{"compound": "Ca2GeAl", "space_group": "Cmcm", "method": "HSE06", "DOS near EF (about ±0.2 eV) [states/eV per atom]": 0.410}
{"compound": "Au2CdSiSe3Te", "space_group": "Cm", "method": "HSE06", "lowest q = 0 optical phonon frequency ν_opt (minus sign if imaginary) [cm-1]": -29.18}
{"compound": "Au4Sn3GeAs4", "space_group": "P1", "method": "HSE06", "theoretical Eg [eV]": 0.3}
{"compound": "Cs2Pb2I2Cl3Br", "space_group": "Amm2", "system": "sheared by +3.6% between the [100] and [001] axes", "method": "PBEsol", "remark": "without LO-TO splitting", "highest phonon wavenumber at q = 0 (without LO–TO splitting) [cm-1]": 218}
{"compound": "CsZn2BO3Cl2", "space_group": "R32", "method": "rSCAN", "CBM effective mass [mₑ]": 0.48}
{"compound": "NaHS", "space_group": "I4/m", "method": "PBEsol+D3", "theoretical smallest valence-to-conduction band gap at the same k-point [eV]": 2.918}
{"compound": "Zr5Mo2", "space_group": "I4/mmm", "method": "PET-OMAD-S (machine-learned potential)", "remark": "without LO-TO splitting", "highest phonon wavenumber at q = 0 (without LO–TO splitting) [cm-1]": 202}
{"compound": "Tl2SnPbBr6", "space_group": "R3", "method": "SevenNet-l3i5 (machine-learned potential)", "average volume per atom [Å3/atom]": 40}
{"compound": "CdZn3O4", "space_group": "P-4m2", "experiment": "CdZn3O4 (alloy, P63mc): band gap 2.46 eV (film, near-band-edge luminescence)", "method": "N12-SX", "theoretical smallest valence-to-conduction band gap at the same k-point [eV]": 1.903}
{"compound": "CaFe2S4", "space_group": "I4/m", "method": "PBEsol", "bulk modulus B [GPa]": 29}
{"compound": "Hg2Zn3SSe4", "space_group": "R3m", "system": "biaxial ε∥ = +1.2%, (11-20) plane", "method": "HSE06", "theoretical smallest valence-to-conduction band gap at the same k-point [eV]": 0.714, "E(ε) − E(0) [meV per atom]": 2.322, "mean biaxial stress (tension positive) [GPa]": 1.238}
{"compound": "La2AsTe", "space_group": "R-3m", "system": "(11-20) biaxial strain, ε∥ = +1%, ε⊥ = 0", "method": "HSE06", "theoretical Eg [eV]": 0.0}